Comparing methods with experiment: lattice constant a

CeNiB4 (I4/mmm): calculated: DFT (r2SCAN) 7.599 Å; DFT (PBEsol) 7.544 Å | expt.: 7.626 Å (298 K)
Sm3MnAlS7 (P63): calculated: DFT (PBE) 9.874 Å | expt.: 9.791 Å
Na6MnCl8 (Fm-3m): calculated: DFT (PBEsol) 11.15 Å; DFT (PBE) 11.32 Å | expt.: 11.227 Å (diffraction)
CaZn2Al2 (I4/mmm): calculated: DFT (r2SCAN) 4.109 Å | expt.: 4.127 Å